Calculated properties

rhombohedral Ga₄AlN₂As₃ (space group R3m, #160) by PBEsol (remark: without LO-TO splitting) => maximum zone-center phonon frequency (no LO-TO splitting) 677 cm⁻¹
WZ InP, +1.5% uniaxial strain along [1-100] by PET-MAD-S 1.6 (machine-learned potential) (remark: without LO-TO splitting) => maximum zone-center phonon frequency (no LO-TO splitting) 319 cm⁻¹; vs observed: unstrained InP (zinc blende, F-43m): highest zone-centre phonon 302 cm⁻¹ (confocal micro-Raman)
Mg3Mn3Se4Te2 (space group P3m1), +1% biaxial strain in the (0001) plane by CHGNet 0.3.0+D3(BJ) (machine-learned potential) (remark: not the ground state; without LO-TO splitting) => maximum zone-center phonon frequency (no LO-TO splitting) 231 cm⁻¹
monoclinic Na₂NiZnO₄ (space group P2/m, #10), +1.2% uniaxial strain along [100] by PBEsol (remark: without LO-TO splitting) => maximum zone-center phonon frequency (no LO-TO splitting) 536 cm⁻¹